DFT (PBEsol) predicts that Fr2Rb2CuAg3Te4 (Cm) has an aggregate compressional wave velocity V$_{P}$ of 2.839 km/s, a shear sound speed (polycrystalline) of 1.606 km/s and a θ$_{D}$ from elastic constants of 163.5 K.
DFT (r2SCAN) predicts that tetragonal SbB$_{3}$N$_{4}$ (P-4m2) has a DOS within ~0.2 eV of E$_{F}$ of 0.158 states/eV per atom.
PET-OMAD-S (machine-learned potential) gives orthorhombic YSc$_{2}$GaN$_{4}$ (Pmm2) a bulk modulus of 134 GPa.
As measured, unstrained AuIn2 (Fm-3m) has a volume of 22.91 Å³/atom (diffraction). hybrid DFT (HSE06) gives fluorite-type AuIn$_{2}$ ([111] axis strained uniaxially by -0.8%) a cell volume per atom of 24 A^3/atom.
r2SCAN+SOC gives orthorhombic GaBNP (Pmc2$_{1}$) a cell volume per atom of 12 A^3/atom.
DFT (PBEsol) predicts that Fe2Pd5Pt (I4/mmm) has an energy of mixing ΔE$_{mix}$ (reference states: FePt$_{3}$ and FePd$_{3}$, both in space group Pm-3m) of -7.805 meV atom⁻¹, a Hill-averaged Poisson ratio of 0.330, an aggregate compressional wave velocity V$_{P}$ of 5.061 km/s, a shear sound speed (polycrystalline) of 2.550 km/s and a θ$_{D}$ from elastic constants of 352.8 K.
DFT (PBEsol) gives orthorhombic GaBPSb (I2$_{1}$2$_{1}$2$_{1}$) an arithmetic mean of the Voigt and Reuss shear moduli of 61.56 GPa, a Young's modulus (Voigt–Reuss–Hill average) of 150.9 GPa, a Hill-averaged Poisson ratio of 0.225, a H$_{V}$ (empirical estimate) of 9.296 GPa, an aggregate compressional wave velocity V$_{P}$ of 5.781 km/s and a shear sound speed (polycrystalline) of 3.442 km/s.
N12 predicts that tetragonal CaCuAgSi$_{2}$ (I-4m2) has a formation enthalpy of -0.3 eV per atom.
hybrid DFT (HSE06) gives tetragonal Ir$_{2}$CuZn (P4mm) ([100] axis strained uniaxially by -0.75%) (remark: without LO-TO splitting) a highest optical phonon frequency at Γ of 223 cm⁻¹.
DFT (r2SCAN) predicts that Ag6Ga (C2/m) (remark: without LO-TO splitting) has a highest optical phonon frequency at Γ of 155 cm⁻¹.
N12 predicts that tetragonal V$_{3}$Cu$_{2}$ (I4/mmm) has a theoretical electronic band gap of 0.0 eV.
BLYP predicts that trigonal Cu$_{2}$NiO$_{2}$ (P-3m1) has a theoretical electronic band gap of 0.0 eV.
GFN1-xTB (tight binding) predicts that tetragonal AlB$_{3}$N$_{4}$ (P-4m2) (under an applied pressure of 12 GPa) has a cell volume per atom of 7 A^3/atom.
RPA@r2SCAN predicts that tetragonal Mg$_{3}$BN$_{3}$ (P4/mmm) (relaxed from Pmmm) has a structural energy difference relative to the P4/mmm form of 0.01 meV atom⁻¹.
PET-OMAD-S (machine-learned potential) predicts that Pb3Sn3S2Se4 (P-3m1) (+0.75% uniaxial strain along [1-100]) (remark: without LO-TO splitting) has a highest optical phonon frequency at Γ of 208 cm⁻¹.
DFT (r2SCAN) gives orthorhombic Mn$_{3}$HgS$_{3}$Te (Pmm2) (in the Mg$_{3}$HgS$_{3}$Te lattice) a theoretical electronic band gap of 0.5 eV.
DFT (r2SCAN) gives orthorhombic Sr$_{2}$AgGa$_{3}$ (Pmm2) a formation enthalpy of -0.5 eV per atom.
SCAN predicts that tetragonal Al$_{3}$P$_{2}$As (I-4m2) (+0.5% isotropic strain within the (110) plane) has a theoretical electronic band gap of 1.7 eV.
DFT (PBEsol) predicts that rhombohedral Cd$_{4}$Zn$_{3}$S$_{7}$ (R3m) (remark: without LO-TO splitting) has a highest optical phonon frequency at Γ of 335 cm⁻¹.
DFT (r2SCAN) predicts that SrNbO3 (R-3c) has a formation enthalpy of -3.1 eV per atom.
PET-OMat-S (machine-learned potential) gives tetragonal HfTaO$_{4}$ (I4$_{1}$md) a bulk modulus of 227 GPa.
HISS gives monoclinic Pb$_{3}$SnS$_{4}$ (C2/m) a cell volume per atom of 26 A^3/atom.
PET-MAD-S 1.6 (machine-learned potential) predicts that SrThF6 (R-3) (remark: without LO-TO splitting) has a highest optical phonon frequency at Γ of 587 cm⁻¹.
hybrid DFT (HSE06) predicts that monoclinic MgZnGe$_{2}$As$_{4}$ (Pc) has a frequency of the highest optical mode at Γ in the computed cell of 306.2 cm⁻¹ and an energy of mixing ΔE$_{mix}$ (reference states: ZnGeAs$_{2}$ and MgGeAs$_{2}$, both in space group Pna21) of 6.863 meV atom⁻¹.
DFT (PBEsol) predicts that tetragonal Al$_{3}$PAs$_{2}$ (I-4m2) ((110) in-plane biaxial strain of +1.6%, no out-of-plane cell relaxation) has a min. optical phonon freq. at Γ (imag. as negative) of 91.07 cm⁻¹.
MVS predicts that rhombohedral Lu$_{2}$OSeF$_{2}$ (R-3m) has a theoretical electronic band gap of 3.4 eV.
Stillinger-Weber (force field) gives orthorhombic Zn$_{3}$Se$_{2}$Te (Pmm2) an arithmetic mean of the Voigt and Reuss shear moduli of 32.30 GPa, a Young's modulus (Voigt–Reuss–Hill average) of 84.60 GPa, a Hill-averaged Poisson ratio of 0.309, an aggregate compressional wave velocity V$_{P}$ of 4.661 km/s, a shear sound speed (polycrystalline) of 2.448 km/s and a θ$_{D}$ from elastic constants of 279.8 K.
MACE-MPA-0 (machine-learned potential) predicts that rhombohedral MgSc$_{2}$HfO$_{6}$ (R-3) has a bulk modulus of 111 GPa.
HSEsol gives orthorhombic Mg$_{6}$La$_{4}$CuAg (Fmm2) a theoretical electronic band gap of 0.0 eV.
PET-OMat-S+D3(BJ) (machine-learned potential) gives trigonal MgBe$_{7}$S$_{5}$Se$_{3}$ (P3m1) (remark: without LO-TO splitting) a highest optical phonon frequency at Γ of 653 cm⁻¹.
DFT (PBEsol) gives hexagonal Ti$_{4}$Mg$_{3}$ (P6/mmm) a cell volume per atom of 18 A^3/atom.
DFT (PBEsol) predicts that cubic Fr$_{2}$BaSrF$_{6}$ (Fm-3m) has a one-third of the trace of the high-frequency dielectric tensor of 2.396, a static refractive index n(0) averaged over directions of 1.548 and a birefringence Δn (n$_{e}$ − n$_{o}$) of 0.000.